Calculated properties

Within vdW-DF-C09, Ca2SiS4 [P21/m] is found to have a computed band gap of 2.4 eV.
Within HSE06, FeIrN4 [P21212] is found to have a computed band gap of 0.0 eV.
Within PET-MAD-S 1.6+D3(BJ) (machine-learned potential), C22H10Cl4N2 [P-1] (at 4 GPa) is found to have a volume of 10 Å³/atom. Experimentally, C22H10Cl4N2 (P-1) at ambient pressure has a volume of 12.57 Å³/atom (174 K, diffraction).
GeSiTi [Fdd2, no. 43] (uniaxially strained by +1% along [100]) was studied in r²SCAN, where its volume equals 15 Å³/atom.
Ba2TiSnO6 [P4/mmm] was studied in PBEsol, where its volume equals 13 Å³/atom.
C10H10Br6IN2P [C2/m] (at 2 GPa) was studied in r²SCAN+D4, where its computed band gap equals 0.6 eV.
Within r²SCAN, OVZr$_{3}$ [Cmcm, no. 63] (AFM stacking of FM (001) layers) is found to have a lattice constant a of 3.305 Å, a lattice constant b of 11.61 Å, a lattice constant c of 8.987 Å, a density of 6.559 g/cm³ and a mean distance to the nearest neighbour of 2.418 Å.
NiAs-type scandium monotelluride (-1% (10-10) biaxial strain) was studied in PBEsol (remark: doubtful), where its mean Fermi velocity equals 3.144 10⁵ m/s.
Within r²SCAN+D3(BJ), S$_{2}$Se$_{6}$TiZr$_{3}$ [C2/m, no. 12] is found to have a density of 4.947 g/cm³, a mean distance to the nearest neighbour of 2.589 Å, a lattice constant a of 13.77 Å, a lattice constant b of 3.699 Å, a lattice constant c of 12.82 Å and a β of the conventional cell of 117.9 °.
Cd$_{2}$ZnC$_{10}$N$_{4}$O$_{8}$H$_{14}$Cl$_{4}$ [P-1, no. 2] was studied in BEEF-vdW (remark: doubtful), where its hole mass (harmonic mean over directions) equals 4.615 m_e.
CrTa$_{11}$ [Cmmm, no. 65] (+1.6% (100) biaxial strain) was studied in r²SCAN, where its lattice constant a equals 4.544 Å, its lattice constant b equals 14.10 Å, its lattice constant c equals 6.663 Å, its density equals 15.89 g/cm³, its mean distance to the nearest neighbour equals 2.797 Å and its shortest distance from Cr to its first shell of neighbours equals 2.765 Å.
Within PBEsol, BaO$_{12}$Sn$_{4}$SrTi$_{2}$ [I4mm, no. 107] (-1% (001) biaxial strain) is found to have a strain normal to the (001) plane of 2.856 %.
Within r²SCAN+D3(BJ), C$_{8}$H$_{4}$As$_{2}$ [P2$_{1}$/c, no. 14] is found to have a formation energy of 0.4 eV/atom.
Te$_{7}$Y$_{5}$ [C2/m, no. 12] was studied in HSE06, where its computed band gap equals 0.0 eV.
Within PBEsol, Hg2Mg4SeTe5 [P3m1] (remark: doubtful: the gap is so narrow that the bands may be inverted) is found to have a hole mass (harmonic mean over directions) of 0.086 m_e.
tetragonal CuPTe₃ [No. 136] was studied in MACE-MPA-0 (machine-learned potential), where its bulk modulus equals 8 GPa.
HfMo$_{2}$O$_{10}$Ti [P-1, no. 2] was studied in r²SCAN (remark: doubtful), where its hole mass (harmonic mean over directions) equals 0.650 m_e.
CdF$_{6}$Mo [R-3, no. 148] (+0.8% (0001) biaxial strain) was studied in PBEsol0, where its computed band gap equals 3.0 eV.
CuMn$_{2}$Rh$_{5}$ [I4/mmm, no. 139] (at 12 gigapascals) was studied in PBEsol+DMFT (remark: not the ground state), where its computed band gap equals 0.0 eV.
Within HSE06, CoNi$_{2}$PtSi$_{4}$ [I4mm, no. 107] (+1.2% (001) biaxial strain) is found to have a volume of 12 Å³/atom.
BCrF$_{6}$In [P1, no. 1] (parallel (FM) spin order) was studied in HSE06, where its net magnetic moment equals 0.4 μB/atom.
Within LDA, Cd$_{4}$Mg$_{2}$SSe$_{4}$Te [Cm, no. 8] (remark: doubtful: it includes the strain energy of another functional's geometry) is found to have a formation energy of -0.7 eV/atom.
SnSb2Te4 [R-3m] (-1.5% uniaxial strain along [1-100]) was studied in r²SCAN+rVV10, where its energy relative to the unstrained cell equals 1.316 meV/atom and its uniaxial stress, positive in tension equals -0.845 GPa.
TlFeCl6 [R-3] was studied in LDA, where its net magnetic moment equals 0.6 μB/atom.